DFT results

Calculations on AlBN2 in Cm (+3% uniaxial strain along [010]) with PBEsol yield an a-axis length of 11.22 Å, a lattice constant b of 2.747 Å, a length of lattice vector c of 4.880 Å, a density of 3.108 g cm⁻³, a nearest-neighbor distance averaged over all atoms of 1.596 Å and a shortest Al–X distance (X in the first shell) of 1.859 Å.
Calculations on ordered Mg0.5Zn0.5O in P3m1 (under +4.5% shear between [1-100] and [11-20]) with HSE06@PBE yield a theoretical minimum vertical band gap of 3.383 eV. Measurements on Mg0.5Zn0.5O (alloy, P63mc) find a band gap of 4.5 eV (film).
With PET-OMat-S (machine-learned potential), we obtain for AlPtNb6 in P-4m2 a modulus of rigidity (Hill average) of 65.12 GPa, a Young's modulus (Voigt–Reuss–Hill average) of 172.8 GPa, a second-order elastic constant C11 of 284.1 GPa, a second-order elastic constant C12 of 108.5 GPa, a second-order elastic constant C13 of 105.2 GPa and a second-order elastic constant C33 of 289.0 GPa.
Calculations on Cr2Ti3N5 in C2/m ((010) plane strained biaxially by +1.6%) with PBEsol yield an a-axis length of 9.388 Å, a lattice constant b of 4.141 Å, a length of lattice vector c of 6.638 Å, a density of 5.745 g cm⁻³, a nearest-neighbor distance averaged over all atoms of 2.067 Å and a shortest Ti–X distance (X in the first shell) of 2.062 Å.
Calculations on hexagonal cadmium telluride with PBEsol yield an incompressibility of 42 GPa. As measured, CdTe (zincblende, F-43m) has a bulk modulus of 42 GPa.
Calculations on BC2As in Pmm2 with PBEsol yield a volume per atom of 9.2 A^3/atom.
With PBEsol, we obtain for AgCuO in Cmme (at 10 GPa) (remark: without LO-TO splitting) a highest-frequency Γ mode without LO–TO splitting of 655 cm^-1.
With SevenNet-0 (machine-learned potential), we obtain for NbHfN2 in P-6m2 (remark: without LO-TO splitting) a highest-frequency Γ mode without LO–TO splitting of 604 cm^-1.